Calculated properties

In the lab, undoped SZn (6H, P63mc) shows a band gap of 3.84 eV. With r2SCAN, we obtain for a neutral Zn interstitial in 6H-SZn (P6₃mc) (36-atom supercell) a computed widest DOS gap near the Fermi level EF of 1.545 eV and a computed highest occupied to lowest unoccupied eigenvalue gap of 1.012 eV.
With PBEsol, we obtain for FeB-type HfSi a DOS near EF (about ±0.4 eV) of 0.275 states/eV per atom.
Calculations on an isolated sheet of ClGa₂ITe₂ (P2/m) (2L) with HSE06@PBE yield a computed smallest direct gap of 2.553 eV.
Calculations on Ga4PAs2Sb (Cm) with PET-OMat-S (machine-learned potential) (remark: without LO-TO splitting) yield a highest-frequency Γ mode without LO–TO splitting of 330 cm^-1.
Calculations on the (11-20) surface of CaHCl (P63/mmc) (7.7 Å film) with PW91 yield a conduction band minimum below the vacuum level of 1.4 eV.
Calculations on a Ga atom occupying a Co lattice site in costibite (CoSSb) (1 of 8 replaced) with r2SCAN (remark: doubtful: the average over energy may be far from the value at the Fermi level itself, and can even change the other way) yield a DOS near EF (about ±0.4 eV) of 0.195 states/eV per atom.
With LDA, we obtain for Sb substituting for Se in a sheet of HfSeTe (14.3% Sb) (remark: doubtful) an E_vac − EF of 5.3 eV.
With LDA, we obtain for LaNbO₈TaY (C2) a V/N of 12 Å³/atom.
Calculations on the (110) face of CdTe₂Zn (I-42d) (t_film = 8.9 Å) with PBEsol yield an ionisation energy of 5.2 eV.
With r2SCAN+rVV10, we obtain for LiNa2AgO2 (C2/c) a heat of formation of -1.1 eV atom⁻¹.
Calculations on the (010) face of AuBr₃Rb (C2/m) (t_film = 11.2 Å) with HSE06@PBE yield a conduction band minimum below the vacuum level of 5.3 eV.
As measured, N4Si3 (P63/m) has a formation enthalpy of -828 kJ/mol (powder, 298.15 K, fluorine combustion calorimetry). Calculations on beta-N₄Si₃ (P6₃/m) with PET-OMAD-S (machine-learned potential) yield a heat of formation of -1.3 eV atom⁻¹.
Calculations on the (100) face of Ni₄Pt₃ (C2/m) (t_film = 10.7 Å) with r2SCAN yield a DOS near EF (about ±0.2 eV) of 0.759 states/eV per atom, a spin polarisation near the Fermi level of -49.97 % and a maximum local spin moment of 1.023 μ_B.
With PBE, we obtain for Zr substituting for Ti in TiTaSi4 (C2) (1 in 5) (remark: doubtful: it includes the strain energy of another functional's geometry) a substitution energy of 0.0 eV.
With MACE-MPA-0 (machine-learned potential), we obtain for a neutral S vacancy (site 1 of 4) in Mo₃S₄Se₄W (P3m1) (vs. pure elements, 36 atoms/cell) (remark: doubtful: it includes the strain energy of another functional's geometry) a formation enthalpy of 3.0 eV.
With PBEsol, we obtain for a neutral Au vacancy in half-Heusler AuSnY (vs. pure elements, 24 atoms/cell) a formation enthalpy of 1.9 eV.